Computed values

Cd3ZnS4 in P-43m, #215, +1% biaxial strain parallel to (001); r²SCAN; lowest optical phonon at the zone centre (negative if imaginary) 54.61 cm⁻¹; mean electronic relative permittivity 5.515
RbK5Mn2O7 in Pc, #7; PBE+U; largest spin moment on one atom 3.190 μB
wurtzite GaN in P63mc, +1% uniaxial strain along [0001]; GGA-PBE; calculated smallest direct gap 1.869 eV [measured: unstrained GaN (wurtzite, P63mc): band gap = 3.44 eV (300 K)]
CuPt-ordered InGaP2 in R3m, #160, +3% (0001) biaxial strain, out-of-plane dimension fixed; GGA-PBEsol (remark: without LO-TO splitting); top optical phonon 332 cm⁻¹ [measured: unstrained InGaP2 (alloy, F-43m): highest zone-centre phonon = 372 cm⁻¹ (infrared transmission)]
TaTi3Si3Ge in Pm; PET-OMat-S (machine-learned potential); lowest optical phonon at the zone centre (negative if imaginary) 122.3 cm⁻¹
Co2CrGa Heusler alloy; LDA; density of states within about 0.2 eV of the Fermi level 1.034 states/eV per atom; mean Fermi velocity 1.247 10⁵ m/s; spin polarisation near the Fermi level 95.13 %; largest spin moment on one atom 1.416 μB
Gd2AuSi3 in Fmmm; PBE+U; volume 20.4 Å³ per atom
Ag2NiSn in Fm-3m, #225, under 12 GPa; r²SCAN+rVV10; density of states within about 0.2 eV of the Fermi level 0.414 states/eV per atom; mean Fermi velocity 7.925 10⁵ m/s